## LaAgAu (Immm)
r2SCAN results
real part ε1 of the complex permittivity for 633 nm light: -7.8
imaginary relative permittivity (2nk) at 633 nm: 7.7

## Ca3SbN (P63/mmc)
r2SCAN results
volume: 24.1 Å³/atom
experiment: Ca3SbN (Pm-3m): volume = 22.87 Å³/atom (diffraction)

## orthorhombic TaVW₃ (Cmcm)
r2SCAN results
reflectance at a wavelength of 450 nm: 54 %
reflectance at a wavelength of 550 nm: 56 %
reflectance at a wavelength of 633 nm: 58 %
reflectance at a wavelength of 650 nm: 59 %

## trigonal La₆ScGe₂S₁₄ (P3)
r2SCAN results
⟨V_Bader⟩(La): 21.0 Å^3
⟨V_Bader⟩(Sc): 10.1 Å^3
⟨V_Bader⟩(Ge): 12.7 Å^3
⟨V_Bader⟩(S): 27.9 Å^3

## YScPd4Zn2 (R-3m)
r2SCAN results
partial DOS of Y 4d states at EF per eV and Y atom: 0.88
partial DOS of Sc 3d states at EF per eV and Sc atom: 0.70
partial DOS of Pd 4d states at EF per eV and Pd atom: 0.18
partial DOS of Zn 3d states at EF per eV and Zn atom: 0.009

## rhombohedral La₂NiTe (R-3m)
r²SCAN+rVV10 results
mean Bader charge on lanthanum atoms: 1.39 e
mean Bader charge on nickel atoms: -1.52 e
mean Bader charge on tellurium atoms: -1.27 e

## Sr2Rh3Sb4 (Fmmm)
r2SCAN results
elastic stiffness C11: 111 GPa
elastic stiffness C12: 31.5 GPa
elastic stiffness C13: 16.6 GPa
elastic stiffness C22: 104 GPa
elastic stiffness C23: 31.2 GPa
elastic stiffness C33: 68.6 GPa

## monoclinic Na₂AgPaS₄ (P2/m)
r²SCAN shifted to the HSE06 gap results
theoretical E_onset − Eg: 0.21 eV
direct absorption edge (α = 10 μm⁻¹): 2.34 eV
α_dir(589 nm): 6.4 per μm
ideal solar conversion efficiency of a 0.5 micron thick PV cell without phonon-assisted absorption: 23.0 %

## tetragonal Sc₂TaAg (P4/mmm)
r2SCAN results
theoretical band-gap energy: 0.00 eV

## monoclinic CaIrGaSn (C2/m)
r2SCAN results
mean Bader charge on calcium atoms: 1.40 e
mean Bader charge on iridium atoms: -1.62 e
mean Bader charge on gallium atoms: 0.09 e
mean Bader charge on tin atoms: 0.13 e

## hexagonal Nb₄InSiC₂ (P-6m2)
r2SCAN results
wavelength of the reflectance dip: 720 nm
dip reflectivity R_dip: 45 %

## monoclinic Na₄Ru(NO₂)₆·H₂O (C2/c)
r2SCAN results
E_f: -0.87 eV/atom

## rhombohedral FrIrCl₆ (R-3m)
r²SCAN+rVV10 results
N(EF): 0.53 per eV per atom

## tetragonal Nb₂VMo₃ (P4/mmm)
r2SCAN results
partial DOS of Nb 4d states at EF per eV and Nb atom: 0.39
partial DOS of V 3d states at EF per eV and V atom: 0.63
partial DOS of Mo 4d states at EF per eV and Mo atom: 0.52

## monoclinic ordered Hg₀.₅Cd₀.₅S (P2₁/m)
r2SCAN results
band gap Eg neglecting spin-orbit coupling (r2SCAN): 0.93 eV

## Nb2F5 (Im-3m)
r2SCAN results
300 K effective density of valence-band states NV: 5.2e+20 cm⁻³
valence-band separation Ev1 − Ev2 within the VBM spin channel: 1.10 eV
energy offset to the valence-band maximum of the other spin channel: 1.10 eV

## tetragonal CaMg₂Ag₃ (P4/mmm)
r2SCAN results
partial DOS of Ca 3d states at EF per eV and Ca atom: 0.57
partial DOS of Ag 4d states at EF per eV and Ag atom: 0.027

## orthorhombic MnInAlS₄ (Imma)
r2SCAN results
bulk modulus: 84 GPa

## NaLi2Np3S6 (C2/m)
r2SCAN results
electron effective mass along [010]: 0.22 mₑ
electron effective mass along a direction 21° from [101]: 0.29 mₑ
electron effective mass along a direction 20° from [10−1]: 0.63 mₑ

## triclinic C₁₀H₁₇NO₅S (P-1)
r²SCAN + spin-orbit coupling results
SOC-corrected r2SCAN band gap: 5.07 eV

## tetragonal Ba₂CaPt₄Sn₃ (P-4m2)
r2SCAN results
DOS at the Fermi level (SOC included): 0.61 per eV per atom

## monoclinic BaZrWN₄ (P2₁/m)
r2SCAN results
elastic stiffness C11: 197 GPa
elastic stiffness C12: 31.9 GPa
elastic stiffness C13: 49.0 GPa
elastic stiffness C22: 116 GPa
elastic stiffness C23: 38.4 GPa
elastic stiffness C33: 166 GPa

## hexagonal Hf₂FeP₂ (P6₃/mmc)
r²SCAN + spin-orbit coupling results
local orbital moment on Hf for spin quantisation along the c axis: -0.001 Bohr magnetons
local orbital moment on Fe for spin quantisation along the c axis: 0.066 Bohr magnetons
hafnium orbital moment m_orb for S ∥ a: 0.002 Bohr magnetons
iron orbital moment m_orb for S ∥ a: 0.072 Bohr magnetons

## rhombohedral Rb₂TlScBr₆ (R-3)
r²SCAN+rVV10 results
electron DOS mass mde: 3.3 mₑ
effective density of states for electrons at T = 300 K: 1.5e+20 cm⁻³
energy separation to the next conduction band: 0.07 eV
effective hole mass: 2.6 mₑ
hole DOS effective mass: 7.1 mₑ
300 K effective density of valence-band states NV: 4.7e+20 cm⁻³